First-principles data

1. LaAuZnAs₂ in P3m1, #156: PBEsol (remark: without LO-TO splitting) highest zone-center phonon frequency 193 cm-1
2. Ca3In2O5Se in P4/mmm: PBEsol calculated band gap 0.84 eV
3. chalcopyrite silver indium sulfide, -1% uniaxial strain along [110]: r2SCAN calculated smallest direct gap 0.816 eV; vs lab value: unstrained AgInS2 (chalcopyrite, I-42d): band gap = 1.87 eV (direct)
4. Hg₃Zn₃Se₄Te₂ in P3m1, #156, -3% uniaxial strain along [0001]: MACE-MPA-0+D3(BJ) (machine-learned potential) volume 27.6 Å³/atom
5. hcp lithium in P6₃/mmc, #194: r2SCAN-L density of states within about 0.2 eV of the Fermi level 0.479 states/eV per atom, mean Fermi velocity 7.977 10⁵ m/s, energy relative to the bcc structure -15.54 meV/atom
6. Hf₂Nb₅ in I4/mmm, #139: r2SCAN volume 19.2 Å³/atom
7. UCoGa in P6̄2m, #189, +0.8% biaxial strain in the (0001) plane: TM net magnetic moment 0.45 μB/atom; vs lab value: unstrained UCoGa (P-62m): saturation moment per atom = 0.2167 μB (spontaneous magnetization)
8. NaLa2Se3 in P-3m1: SevenNet-0 (machine-learned potential) volume 28.6 Å³/atom
9. Cu₅Al₄ in I4/mmm, #139, -1% uniaxial strain along [100]: WC density of states within about 0.2 eV of the Fermi level 0.327 states/eV per atom
10. Pt₃HgIn₂ in P4/mmm, #123, +4.5% biaxial strain in the (001) plane, other dimensions held: BEEF-vdW (remark: doubtful: it relaxed to a cell whose proportions differ from the given one's by over 8%) density of states within about 0.2 eV of the Fermi level 0.479 states/eV per atom, energy relative to the unstrained cell 45.48 meV/atom, mean in-plane stress, positive in tension 7.024 GPa
11. WSSe in R3m, #160: HISS calculated band gap 1.44 eV; vs lab value: WSSe (P3m1): optical gap = 1.84 eV (film, 1 layer, photoluminescence band centre)
12. Mg₇Se₅Te₂ in R3m, #160, +2% uniaxial strain along [11-20], other dimensions held: r2SCAN mean electron effective mass 0.21 m_e